When Li2CuW2O8 (P-1) is calculated with RPBE, the maximum spin magnetic moment on a single atom is 0.613 μB. In experiments on Li2CuW2O8 (P-1), the ordered moment is 0.65 μB (for Cu, 1.5 K, neutron powder diffraction).